DFT results

Task: estimate the PBEsol result for CuZnAs in F4̄3m, #216 (+2% biaxial strain in the (001) plane).
Answer: density ρ 6.856 g/cm3, average nearest-neighbor distance ⟨dNN⟩ 2.523 Å, distance from arsenic to the closest atom in its first coordination shell 2.523 Å, maximum distance from As to its first-shell neighbors 2.523 Å and out-of-plane strain ε⊥ for the (001) orientation -3.422 %

Task: estimate the PBE result for Pb₄SSeTe₂ in C2/m, #12.
Answer: density ρ 7.818 g/cm3, average nearest-neighbor distance ⟨dNN⟩ 3.106 Å, lattice parameter a 14.85 Å, lattice constant b 4.477 Å, c 7.754 Å and lattice angle β of the conventional cell 100.0 °

Task: estimate the r2SCAN result for PbBeSSe in Pmm2.
Answer: density ρ 5.561 g/cm3, average nearest-neighbor distance ⟨dNN⟩ 2.376 Å, lattice parameter a 3.772 Å, lattice constant b 3.976 Å, c 6.515 Å and ⟨d⟩ from the Be site to its 4 NNs 2.241 Å

Task: estimate the PBE result for AgCo in R3̄m, #166.
Answer: density ρ 9.516 g/cm3, average nearest-neighbor distance ⟨dNN⟩ 2.711 Å, lattice parameter a 2.711 Å, c 13.72 Å and ⟨d⟩ from the Ag site to its 12 NNs 2.741 Å

Task: estimate the PBE result for wurtzite GaN in P63mc.
Answer: density ρ 5.909 g/cm3, average nearest-neighbor distance ⟨dNN⟩ 1.968 Å, lattice parameter a 3.219 Å, c 5.245 Å and ⟨d⟩ from the Ga site to its 4 NNs 1.970 Å
As measured, it has a density of 6.09 g/cm³ (298 K) and a = 3.189, c = 5.186 Å (wurtzite, single crystal, 5e+19 carriers per cm³, 298 K, platelets grown at high pressure, high free-electron concentration, X-ray diffraction).

Q: What does PBE give for WHfC₂ in P6̄m2, #187?
A: The density ρ is 12.02 g/cm3, the average nearest-neighbor distance ⟨dNN⟩ is 2.155 Å, the lattice parameter a is 3.732 Å, the c is 4.423 Å and the ⟨d⟩ from the Hf site to its 4 NNs is 2.169 Å.

Task: estimate the PBE result for Ti3AlB2 in P63/mmc.
Answer: density ρ 3.829 g/cm3, average nearest-neighbor distance ⟨dNN⟩ 2.325 Å, lattice parameter a 3.138 Å, c 19.54 Å and ⟨d⟩ from the B site to its 6 NNs 2.227 Å

Q: What does PBE+D3(BJ) give for B4N3As in P-6m2?
A: The density ρ is 2.911 g/cm3, the average nearest-neighbor distance ⟨dNN⟩ is 1.621 Å, the lattice parameter a is 2.807 Å, the c is 13.39 Å and the ⟨d⟩ from the As site to its 3 NNs is 1.621 Å.

Q: What does PBEsol give for cubic double perovskite Ba₂ZnWO₆?
A: The density ρ is 7.776 g/cm3, the average nearest-neighbor distance ⟨dNN⟩ is 2.135 Å, the lattice parameter a is 8.090 Å and the ⟨d⟩ from the Zn site to its 6 NNs is 2.115 Å.
When Ba2ZnWO6 (Fm-3m) is measured, a = 8.116 Å.

Task: estimate the PBE result for CuNiS₂ in P6̄m2, #187.
Answer: density ρ 4.715 g/cm3, average nearest-neighbor distance ⟨dNN⟩ 2.178 Å, lattice parameter a 3.724 Å, c 16.39 Å and average distance from the Ni site to its first coordination shell 2.233 Å

Q: What does PBEsol give for HFeO2 in Cmcm (started as Cmcm)?
A: The density ρ is 4.517 g/cm3, the average nearest-neighbor distance ⟨dNN⟩ is 1.563 Å, the lattice parameter a is 2.997 Å, the lattice constant b is 11.41 Å, the c is 3.819 Å and the smallest separation between any iron atom and another atom is 1.916 Å.
In the lab, it shows a density of 4 g/cm³ (lepidocrocite, specific gravity) and a = 3.06, b = 12.51, c = 3.87 Å (diffraction, on the paper's own axes).

Task: estimate the PBE result for RhCo in P4/mmm, #123.
Answer: density ρ 10.58 g/cm3 and average nearest-neighbor distance ⟨dNN⟩ 2.605 Å

Q: What does r2SCAN give for cubic In₂Ge₂O₇ (-0.5% biaxial strain in the (110) plane)?
A: The density ρ is 7.040 g/cm3, the average nearest-neighbor distance ⟨dNN⟩ is 1.940 Å, the distance from indium to the closest atom in its first coordination shell is 2.102 Å, the maximum distance from In to its first-shell neighbors is 2.107 Å and the out-of-plane strain ε⊥ for the (110) orientation is 0.484 %.

Q: What does LDA give for NbGeO₄ in I4̄m2, #119?
A: The density ρ is 5.238 g/cm3, the average nearest-neighbor distance ⟨dNN⟩ is 1.964 Å, the lattice parameter a is 3.841 Å, the c is 9.866 Å and the ⟨d⟩ from the Nb site to its 6 NNs is 1.984 Å.

Task: estimate the PBEsol result for Cs2CuInBr6 in P4/mmm.
Answer: density ρ 4.957 g/cm3, average nearest-neighbor distance ⟨dNN⟩ 2.862 Å, lattice parameter a 5.390 Å, c 10.65 Å and ⟨d⟩ from the Cu site to its 6 NNs 2.672 Å

Q: What does r2SCAN give for ZrNb2N3 in P-3m1?
A: The density ρ is 7.926 g/cm3, the average nearest-neighbor distance ⟨dNN⟩ is 2.225 Å, the lattice parameter a is 3.163 Å, the c is 7.715 Å and the ⟨d⟩ from the Zr site to its 6 NNs is 2.264 Å.